| compound | space group | case | theory | volume per atom [Å³/atom] | observed |
|---|---|---|---|---|---|
| Sb₂TiAlO₆ | I4/m | at 12 GPa | PET-MAD-S 1.6 (machine-learned potential) | 10.5 | - |
| MnP-type IrSi | Pnma | - | SevenNet-l3i5 (machine-learned potential) | 14.3 | volume = 13.99 Å³/atom (diffraction) |
| Ruddlesden-Popper Sr3Fe2O6 | I4/mmm | -2.4% biaxial strain in the (110) plane | rigid-ion Morse (force field) | 13.4 | - |
| Al₃V₃N₈ | P6̄ | - | DFT (LDA) | 12.1 | - |
| B1 lithium hydride | - | - | DFT-PBE | 8.0 | volume = 8.16 Å³/atom (diffraction) |
| lanthanum cobalt oxide (LaCoO₃) | Imma | no spin | DFT-r2SCAN | 11.1 | LaCoO3 (Pm-3m): volume = 11.15 Å³/atom (diffraction) |
| Mg5SnO6 | Cm | - | SevenNet-0 (machine-learned potential) | 13.4 | - |
| Ga₃Ni₂ | P3̄m1 | - | MACE-MPA-0 (machine-learned potential) | 14.2 | volume = 13.89 Å³/atom (diffraction) |